Benchmark for YbAu2 (I4/mmm)

### Volume
| source | value | notes |
|---|---|---|
| PET-OMat-S (machine-learned potential) | 20.34 Å³/atom | calculated |
| PBE | 21.46 Å³/atom | calculated |
| r2SCAN+rVV10 | 20.35 Å³/atom | calculated |
| PBEsol | 20.08 Å³/atom | calculated |
| r2SCAN | 20.82 Å³/atom | calculated |
| expt. | 19.54 Å³/atom | diffraction |
| expt. | 19.53 Å³/atom | diffraction |

### Lattice constant c
| source | value | notes |
|---|---|---|
| r2SCAN | 9.062 Å | calculated |
| expt. | 8.883 Å | diffraction |
| expt. | 8.889 Å | CaC2 type |
| expt. | 8.891 Å | diffraction |

### Lattice constant a
| source | value | notes |
|---|---|---|
| r2SCAN | 3.713 Å | calculated |
| expt. | 3.633 Å | diffraction |
| expt. | 3.627 Å | CaC2 type |
| expt. | 3.63 Å | diffraction |